DFT results

Cd3BeS2Se2 (P3m1) was studied in RPBE, where its formation energy equals -0.61 eV per atom.
Within DFT (r2SCAN), Cs3HBr2 (P-6m2) is found to have a mean electron effective mass of 0.44 electron masses.
Within GFN1-xTB (tight binding), 4H-Si is found to have an elastic constant C44 of 37.85 GPa, a Poisson's ratio (Hill average) of 0.269, a Vickers hardness (empirical estimate) of 6.890 GPa, a longitudinal speed of sound in a polycrystal of 8.250 km/s, a transverse speed of sound in a polycrystal of 4.640 km/s and an elastic Debye temperature of 548.5 K. Measurements on Si (Fd-3m) find a Vickers hardness of 11.7 GPa (175 g load), a longitudinal speed of sound of 9.04 km/s and a transverse speed of sound of 5.84 km/s (approximate, anisotropic). Measurements on Si (cubic, Fd-3m) find a Poisson's ratio of 0.28. Measurements on Si (diamond type, Fd-3m) find a Debye temperature of 625 K.
VNbSe4 (Cmmm) was studied in DFT (PBE), where its formation energy equals -0.60 eV per atom.
Within PBE+D3(BJ), anti-litharge CuI is found to have an energy relative to the R3m structure of -1.87 meV/atom.
RbKCl2 (P4/mmm) (-2.4% uniaxial strain along [001]) was studied in DFT (PBE), where its energy relative to the unstrained cell equals 2.586 meV/atom and its uniaxial stress, positive in tension equals -1.060 GPa.
Ba2MnInF9 (P2_1) was studied in PBE+U, where its formation energy equals -3.51 eV per atom.
Within MACE-MPA-0 (machine-learned potential), ordered InP0.5As0.25Sb0.25 (R3m) is found to have a shear modulus (Hill average) of 20.51 GPa, a Young's modulus (Hill average) of 54.55 GPa, an elastic constant C11 of 87.33 GPa, an elastic constant C12 of 39.21 GPa, an elastic constant C13 of 34.23 GPa and an elastic constant C33 of 89.98 GPa.
NaCrO2 (C2/m) (+1.5% biaxial strain in the (001) plane) was studied in PET-OMat-S (machine-learned potential), where its volume equals 11.0 Å³ per atom.
Within DFT (r2SCAN), IrCuAl6 (P-6m2) (at 1.5 GPa) is found to have a density of states within about 0.2 eV of the Fermi level of 0.300 states/eV per atom.
Within DFT (PBEsol), RuIrCo2 (C2/m) (-1.6% uniaxial strain along [010]) is found to have a density of states within about 0.2 eV of the Fermi level of 1.417 states/eV per atom, a mean Fermi velocity of 3.352 10⁵ m/s, a spin polarisation near the Fermi level of -7.54 % and a largest spin moment on one atom of 1.227 μB.
Within PET-MAD-S 1.6 (machine-learned potential), MgTe2 (R-3m) is found to have a volume of 32.4 Å³ per atom. Experiment gives MgTe2 (Pa-3) a volume of 28.89 Å³/atom (diffraction).
ordered InP0.2As0.2Sb0.6 (R3m) was studied in PET-MAD-S 1.6 (machine-learned potential) (remark: without LO-TO splitting), where its highest zone-center phonon frequency equals 301 cm⁻¹.
Within DFT (PBEsol), ordered Sn0.25Ge0.5Si0.25O2 (P-1) (+1% biaxial strain in the (001) plane) is found to have an energy relative to the unstrained cell of 2.342 meV/atom and a mean in-plane stress, positive in tension of 3.810 GPa.
Within HSEsol, a sheet of Sb2Te3 (+3% biaxial strain in its plane) (remark: doubtful) is found to have a computed smallest direct gap of 1.217 eV.
Si2CGe (Cm) (-1.5% biaxial strain in the (001) plane) was studied in rVV10, where its lattice constant a equals 14.73 Å, its lattice constant b equals 3.145 Å, its lattice constant c equals 6.473 Å, its density equals 3.180 g/cm³, its mean distance to the nearest neighbour equals 1.972 Å and its shortest distance from Si to its first shell of neighbours equals 1.782 Å.
Within rev-vdW-DF2, MgGeN2 (P-6m2) is found to have a density of 3.470 g/cm³, a mean distance to the nearest neighbour of 1.939 Å, a lattice constant a of 3.359 Å, a lattice constant c of 6.118 Å and a mean distance from the Mg site to its 3 nearest neighbours of 1.939 Å. Experimentally, MgGeN2 (Pna21) has a density of 4.41 g/cm³ (X-ray density, X-ray powder diffraction).
Within PET-OMat-S (machine-learned potential), CaAl2S4 (Fd-3m) is found to have a lowest optical phonon at the zone centre (negative if imaginary) of 122.0 cm⁻¹.
Within DFT (PBEsol), Ni2CuSn (R3m) (-2% biaxial strain in the (0001) plane) is found to have a density of states within about 0.2 eV of the Fermi level of 0.437 states/eV per atom, an energy relative to the unstrained cell of 10.43 meV/atom and a mean in-plane stress, positive in tension of -6.654 GPa.
Within DFT (PBEsol), ordered Ge0.5Si0.5O2 (P-42_1m) (at 2.5 GPa) is found to have a mean electron effective mass of 0.35 electron masses.
Al6Sb5As (Pm) was studied in DFT (LDA), where its computed band gap equals 0.71 eV.
Within DFT (PBEsol), HfNbTi2O8 (Pmmm) (at 8 GPa) is found to have a density of states within about 0.4 eV of the Fermi level of 0.379 states/eV per atom.
Mg3Cu2O4Cl2 (I4/mmm) (at 6 GPa) was studied in DFT (r2SCAN), where its volume equals 11.7 Å³ per atom.
Within DFT (LDA), LuBiAl2O6 (P4/mmm) is found to have a lattice constant a of 3.666 Å, a lattice constant c of 7.345 Å, a density of 8.980 g/cm³ and a mean distance to the nearest neighbour of 1.975 Å.